Computed values

ThK2Br6 in P-31m, uniaxially strained by -2% along [11-20]; PET-OMat-S+D3(BJ) (machine-learned potential) (remark: without LO-TO splitting); highest-frequency Γ mode without LO–TO splitting: 176 cm^-1
Ruddlesden-Popper Fe2Sr3O6 in I4/mmm, applied [001]–[110] shear of +1.5%; rigid-ion Morse (force field) (remark: not the ground state); lowest zone-center optical phonon frequency (negative if imaginary): 72.72 cm^-1
NaLi3Te2 in P-4m2; PET-MAD-S 1.6+D3(BJ) (machine-learned potential); cell volume per atom: 24.4 Å^3/atom
Al4NiLaGe2 in R-3m, (0001) biaxial strain, ε = +1%; r²SCAN; lowest zone-center optical phonon frequency (negative if imaginary): 80.95 cm^-1
SnTi2ZrS8 in P2/m; rVV10; cell volume per atom: 21.6 Å^3/atom
emplectite (BiCuS2), -2.4% [001] uniaxial strain, lateral dimensions fixed; PET-OMat-S+D3(BJ) (machine-learned potential); total energy per atom referenced to zero strain: 3.981 meV per atom; longitudinal stress in uniaxial tension (+) or compression (−): -2.599 GPa
Al2ZnSeTe3 in P1, uniaxially strained by -2.25% along [001]; PET-MAD-S 1.6+D3(BJ) (machine-learned potential); cell volume per atom: 28.3 Å^3/atom
Al6GaP4As3 in R3m, (11-20) biaxial strain, ε = +2%; r²SCAN; total energy per atom referenced to zero strain: 9.357 meV per atom; average in-plane normal stress (+ tensile, − compressive): 3.418 GPa
A15 Nb3Pt in Pm-3n; WC; density of states within about 0.4 eV of the Fermi energy: 1.112 states/eV per atom
stannite Cu2ZnSiS4 in I-42m; PET-OMAD-S (machine-learned potential); cell volume per atom: 17.5 Å^3/atom; vs experiment: Cu2ZnSiS4 (Pmn21): volume = 18.26 Å³/atom (296 K, diffraction)
Li2PbF6 in P-31m; PET-MAD-S 1.6 (machine-learned potential); cell volume per atom: 11.3 Å^3/atom
Ca6La3SrBa2 in I4mm, (110) biaxial strain, ε = +3%; CHGNet 0.3.0 (machine-learned potential) (remark: without LO-TO splitting); highest-frequency Γ mode without LO–TO splitting: 124 cm^-1
ZnSnMg2O4 in Pmm2; optB88-vdW; calculated electronic band gap: 0.91 eV
In2Ti3Hf3 in C222; PET-OMAD-S (machine-learned potential); cell volume per atom: 19.3 Å^3/atom
B3PAsSb in Imm2; HSE; calculated direct band gap: 1.233 eV
GaNi2Cu2Zr in Imm2, +1% biaxial strain parallel to (001), zero out-of-plane strain; HSE12; density of states within about 0.2 eV of the Fermi energy: 0.445 states/eV per atom; total energy per atom referenced to zero strain: 2.838 meV per atom; average in-plane normal stress (+ tensile, − compressive): 3.274 GPa